Calculated properties

Within HSE06, Fe2Ti3P6O24Te (space group P1) is found to have a max. abs. magnetic moment per Fe atom (within atomic spheres) of 3.54 μB and a max. abs. magnetic moment per Ti atom (within atomic spheres) of 0.70 μB.

Measurements on Ca2CrSbO6 (P21/c) find an ordered moment of 2.564 μB (for Cr, 2 K, neutron powder diffraction). Within HSE06, double perovskite Ca$_2$CrSbO$_6$ is found to have a max. abs. magnetic moment per Cr atom (within atomic spheres) of 2.46 μB.